| compound | symmetry | measured | functional | unscreened plasma frequency [eV] | Fermi velocity vF (rms) [×10⁵ m/s] | ρ0 × λ [×10⁻¹⁶ Ω m²] | minimum plasma frequency [eV] | max. plasma freq. [eV] | ρλ product along the best axis [×10⁻¹⁶ Ω m²] |
|---|---|---|---|---|---|---|---|---|---|
| In3Zn2Ca2 | No. 63 | - | DFT (r2SCAN) | 3.77 | 5.51 | 20.9 | 2.78 | 4.65 | 14.1 |
| CuRh6Cr | No. 123 | - | DFT (r2SCAN) | 4.65 | 3.29 | 8.61 | 3.95 | 4.96 | 7.65 |
| 6R-TaSe2 | No. 160 | TaSe2 (P63/mmc): plasma energy 0.746 eV (along c, from the spectral weight below 2,000 cm⁻¹, by infrared reflectivity, on a single crystal) | r²SCAN+rVV10 | 3.28 | 4.28 | 20.8 | 1.11 | 3.94 | 14.5 |
| NiPr | No. 63 | - | DFT (r2SCAN) | 4.29 | 4.52 | 12.6 | 3.04 | 5.08 | 9.02 |
| Mg6Ca6Sr | No. 71 | - | DFT (r2SCAN) | 4.02 | 4.98 | 16.3 | 3.55 | 4.50 | 13.2 |
| AlPd5Ti4 | No. 47 | - | DFT (r2SCAN) | 3.62 | 3.40 | 14.0 | 2.03 | 4.42 | 9.95 |
| Ni7Hf3P4 | No. 12 | - | DFT (r2SCAN) | 2.28 | 2.54 | 25.6 | 1.85 | 2.58 | 20.6 |
| Fe5CaSr4O15 | No. 83 | - | r²SCAN+U | 3.29 | 6.73 | 31.7 | 3.21 | 3.43 | 29.4 |
| Rh9V2Mg | No. 123 | - | DFT (r2SCAN) | 4.86 | 3.91 | 9.32 | 4.07 | 5.21 | 8.01 |
| Ir3RuTh2Si4 | No. 115 | - | DFT (r2SCAN) | 3.52 | 4.49 | 18.6 | 1.42 | 4.19 | 13.3 |
| Ag5La6Sb | No. 71 | - | DFT (r2SCAN) | 2.55 | 2.75 | 23.3 | 2.38 | 2.83 | 19.2 |
| NiPrC2 | No. 38 | - | DFT (r2SCAN) | 3.16 | 3.50 | 18.6 | 2.39 | 4.09 | 11.3 |